Computed values

At the PBEsol level, a neutral Au vacancy in La2AuSb4 (P-4m2) (28-atom cell) shows a density of states within about 0.4 eV of the Fermi level of 0.485 states/eV per atom.

At the HSE06 level, the W(Ti) defect in Hf2TiInN (P4/mmm, tetragonal) (1/6 substitution) (remark: doubtful: it includes the strain energy of another functional's geometry) shows a substitution energy of 1.62 eV.

At the HSE06 level, the Mg2Sc2Ir4B(1 0 1) surface (I4/mmm, tetragonal) (film 14.0 angstroms in thickness) (remark: doubtful: it includes the strain energy of another functional's geometry) shows a surface energy of 1.69 J/m².

At the r²SCAN+SOC level, the ScCuSnSe2Te(0 1 0) surface (Cmcm, orthorhombic) (film 13.4 angstroms in thickness) shows an electron affinity of 3.96 eV.

According to PBEsol, the MgTmSn(1 0 0) surface (I4/mmm, tetragonal) (film 4.4 angstroms in thickness) has a computed band gap of 0.00 eV.

At the PBEsol level, Co3Ni5 (Cmmm, orthorhombic) shows a longitudinal speed of sound in a polycrystal of 6.493 km/s, a transverse speed of sound in a polycrystal of 3.571 km/s and an elastic Debye temperature of 543.0 K.

At the optB88-vdW level, PtNi2 (Cmcm, orthorhombic) (remark: doubtful: it includes the strain energy of another functional's geometry) shows a formation energy of -0.06 eV per atom.

According to PBEsol, the Ca3Pt2In3(10-10) surface (P-62m, hexagonal) (film 19.1 angstroms in thickness) (remark: doubtful) has a density of states within about 0.2 eV of the Fermi level of 0.572 states/eV per atom.

At the BLYP level, the Ru(Pt) defect in Pt2B (P63/mmc, hexagonal) (1/16 substitution) shows a density of states within about 0.4 eV of the Fermi level of 0.506 states/eV per atom.

According to r2SCAN, the Br(Cl) defect in BaBi4O6Cl2 (I4/mmm, tetragonal) (1/4 substitution) has a density of states within about 0.4 eV of the Fermi level of 0.123 states/eV per atom.

According to MACE-MPA-0 (machine-learned potential), Ba2As (Fm-3m, cubic) has a volume of 41.0 Å³ per atom. In experiments on Ba2As (I4/mmm), the volume is 38.07 Å³/atom (diffraction).

At the r2SCAN level, the Co3Pd2Ni3(11-20) surface (R3m, rhombohedral) (film 3.8 angstroms in thickness) (remark: doubtful) shows a spin polarisation near the Fermi level of -54.49 %.

At the MS-PBEl level, Ta2W3Al6 (Amm2) (remark: doubtful: it includes the strain energy of another functional's geometry) shows an energy of mixing from Ta5Al6 and W5Al6 in the Cmmm structure of -5.589 meV/atom.

At the HSE06 level, a neutral Ge vacancy (4-fold site) in LaIr2Ge2 (P4/nmm) (30-atom cell, from the pure elements) (remark: doubtful: it includes the strain energy of another functional's geometry) shows a formation energy of 2.39 eV.

At the optB88-vdW level, the (110) surface of Sr4Ca3 (I4/mmm) (9.7 Å film) shows a density of states within about 0.2 eV of the Fermi level of 1.464 states/eV per atom.

At the PBEsol level, the CsCl-type SmTl(1 1 0) surface (film 5.5 angstroms in thickness) shows a work function of 3.04 eV.

At the HSE06 level, Li4MgCdCo2N4 (Pm, monoclinic) (remark: not the ground state) shows a largest spin moment on one atom of 2.530 μB.

At the HSE06+D3 level, a freestanding sheet of Ga3TeSeS (Cm, monoclinic) (thickness of 2 layers) (remark: doubtful) shows an ionization energy of 5.44 eV.

According to optPBE-vdW, the (100) surface of LaCN2F (Cmcm) (3.8 Å film) has an electron affinity of 3.08 eV.

According to PBEsol, the neutral Vac(Sb) defect in Rb2CaMgSb2 (P-4m2, tetragonal) (24-atom supercell, referenced to the pure elements) has a formation energy of 3.09 eV.

According to rVV10, VTeSe4 (C2/m, monoclinic) has a density of states within about 0.4 eV of the Fermi level of 0.499 states/eV per atom, a spin polarisation near the Fermi level of 67.37 % and a largest spin moment on one atom of 1.331 μB.

According to PBEsol, the Te(S) defect (next to 1 Cu and 3 Ti) in Cu2Ti3CrS8 (R-3m, rhombohedral) (1/16 substitution) (remark: not the ground state; doubtful) has a spin polarisation near the Fermi level of -3.81 % and a net spin moment of the cell of 5.325 μB.

According to LDA, Y2Zn8InGa (Immm, orthorhombic) (remark: doubtful: it includes the strain energy of another functional's geometry) has an energy of mixing from YZn4Ga and YZn4In in the Cmmm structure of 3.546 meV/atom.

According to r2SCAN, the Y3IrPd2Al3(10-10) surface (P-62m, hexagonal) (film 12.1 angstroms in thickness) has a work function of 3.02 eV.